Computed values

Crystal & Symmetry & System & Method & Result & observed \\
\hline
Ca2O4Zr & Pbam & - & DFT-r2SCAN & calculated least direct gap 4.37 eV & - \\
ClCuSe2 & P21/c & - & r2SCAN+rVV10 & calculated least direct gap 0.84 eV & optical gap 1.6 eV (single crystal, 298 K, spectral reflectance) \\
Cd2HgS3 & Cc & - & r2SCAN+rVV10 & calculated least direct gap 0.89 eV; calculated band gap with spin-orbit coupling 0.88 eV & - \\
cubic BaO3Sn & - & - & DFT-r2SCAN & calculated least direct gap 2.04 eV; calculated band gap with spin-orbit coupling 1.57 eV & smallest direct gap 3.57 eV (cubic perovskite, single crystal, 300 K, STEM-EELS), band gap 3.1 eV (perovskite) \\
ZrTe1.5S1.5 & P21/m & disordered solid solution & DFT-HSE06 & calculated least direct gap 0.84 eV & - \\
InGeSe & R-3m & - & r2SCAN+rVV10 & calculated least direct gap 0.40 eV & - \\
Lu2O7Sn2 & Fd-3m & - & DFT-r2SCAN & calculated least direct gap 3.47 eV; calculated band gap with spin-orbit coupling 3.45 eV & - \\
AsFSrZn & P4/nmm & - & DFT-r2SCAN & calculated least direct gap 1.07 eV & - \\
C8H7CoN3O2S2 & P-1 & - & r2SCAN+rVV10 & calculated least direct gap 1.30 eV & - \\
CoSe & P-3m1 & - & r2SCAN+rVV10 & calculated least direct gap 0.41 eV & - \\